DFT results

Cr2 F5 (C2/c), FM state / LDA / magnetic moment 1.00 μB/atom
S3 Se1 V1 W1 (P3m1), ε = +3% along [11-20], all other strain components zero / PBE+D3(BJ) / average nearest-neighbor distance ⟨dNN⟩ 2.393 Å / shortest S nearest-neighbour distance 2.327 Å / longest S–X distance (X = first-shell neighbor) 2.430 Å
Al5 Cu3 (Pmm2), -2.25% [001] uniaxial strain / PBE (remark: doubtful) / strain energy Es 1.352 meV atom⁻¹
Al1 Ga1 Sb2 (R3m) / GW (G0W0@PBE) / calculated direct band gap 0.943 eV
Nb1 O6 Pb1 Sc2 (R32) / PBE / volume per atom 13.3 Å³/atom
Cd4S3Se (R-3m) / PBEsol / mass per unit volume 6.391 g/cm³ / average nearest-neighbor distance ⟨dNN⟩ 2.717 Å / cell parameter a 3.854 Å / c-axis lattice parameter 37.86 Å / average nearest-neighbor distance at the 6-coordinate Cd site 2.728 Å
Si1 Sn7 (P3m1), under biaxial strain of +1.5% in the (10-10) plane, other dimensions fixed / PBE / strain energy Es 4.436 meV atom⁻¹ / half-trace of the in-plane stress tensor (compression negative) 1.343 GPa
Al2PSb (R3m), -1% uniaxial strain along [0001] / PBE / me* 0.15 m_0
Al2 In4 N3 Sb3 (Cm) / r2SCAN / volume per atom 22.6 Å³/atom
wurtzite InP (P63mc) / PET-MAD-S 1.6 (machine-learned potential) / volume per atom 25.7 Å³/atom [lab value: InP (F-43m): volume 25.27 Å³/atom (diffraction)]
Bi3 Hg1 (Pm-3m) / SCAN / electronic density of states near the Fermi level (within about 0.2 eV) 0.666 states/eV per atom
N4 Ta1 Ti2 Zr1 (C2/m) / PBEsol / volume per atom 10.2 Å³/atom